Within r2SCAN+rVV10, LaOS (space group Cmce) is found to have a computed bandgap energy of 1.81 eV. Experiment gives it a band gap of 2.56 eV (powder, diffuse reflectance).

tetragonal CrZrO₄ (space group I4₁/amd, no. 141) was studied in r2SCAN+U, where its computed bandgap energy equals 0.70 eV.

orthorhombic Ba₃Ag₃Au₂ (space group Cmcm, no. 63) was studied in r2SCAN, where its computed bandgap energy equals 0.00 eV.

orthorhombic SRO (space group Pnma, no. 62) was studied in r2SCAN, where its computed bandgap energy equals 0.00 eV. Experimentally, SrRuO3 (Pnma) has a band gap of 0 eV (a metal, no gap).

Within HSE06, cubic perovskite RbZnF3 (space group Pm-3m) is found to have a computed bandgap energy of 6.36 eV.

Within HSE06, tetragonal AgCu₂PSe₄ (space group I4̄2m, no. 121) is found to have a computed bandgap energy of 1.40 eV.

Within vdW-DF-cx, orthorhombic Y₂SeS₂ (space group Immm, no. 71) is found to have a computed bandgap energy of 1.72 eV.

rhombohedral TlAg₆F₁₂ (space group R3̄, no. 148) was studied in HSE06, where its computed bandgap energy equals 0.34 eV.

Within HSE06, rhombohedral HgCdSeS (space group R3m, no. 160) is found to have a computed bandgap energy of 0.66 eV.

Within HSE06, ZnZrN2 (space group Pna21) is found to have a computed bandgap energy of 3.74 eV.

hexagonal LuZn₃N₃ (space group P6₃/mmc, no. 194) was studied in HSE06, where its computed bandgap energy equals 1.66 eV.

Within HSE06+D3, orthorhombic BaSnS₃ (space group Pnma, no. 62) is found to have a computed bandgap energy of 1.73 eV.